Computed values

BaFeSi4O10 [P4/ncc, no. 130]
functional: HSEsol
spin moment of Fe: 3.44 μB

Ag2MoI4O14 [C2/c, no. 15], using the r²SCAN-relaxed structure
functional: HSE06
calculated band gap: 3.20 eV

Rb2ZrF6 [P-3m1, no. 164]
functional: RPBE
highest phonon at Γ with LO-TO splitting: 536 cm⁻¹

rock-salt NaBr [Fm-3m]
functional: RPBE
elastic constant C33: 29.6 GPa
elastic constant C44: 9.5 GPa
elastic constant C66: 9.5 GPa
lab value: C44 9.7 GPa (rock-salt, single crystal, 293 K)

lorandite (TlAsS2), geometry optimized at the r²SCAN+rVV10 level
functional: TASK
calculated least direct gap: 2.54 eV
lab value: band gap 1.8 eV (lorandite)

L12 LaPd3 [Pm-3m, no. 221]
functional: B3LYP
formation energy: -1.03 eV per atom

L21 Pd2TiIn
functional: r2SCAN0
lattice constant a: 6.396 Å
lab value: a = 6.365 Å

Mn2SiO4 [Pnma, no. 62]
functional: AM05
spin moment of Mn: 4.09 μB
lab value: ordered moment 5 μB (orthorhombic, for Mn, 4.2 K)

rock-salt EuTe [Fm-3m, no. 225]
functional: BEEF-vdW
calculated band gap: 0.00 eV
lab value: band gap 2.0 eV

Cs3Bi2Br9 perovskite
functional: AM05
formation energy: -1.24 eV per atom

wurtzite GaN [P63mc]
functional: BLYP
calculated least direct gap: 1.58 eV
lab value: band gap 3.44 eV (direct)

CoSb3 [Im-3, no. 204]
functional: HSEsol
Debye temperature: 357 K
lab value: Debye temperature 307 K (skutterudite)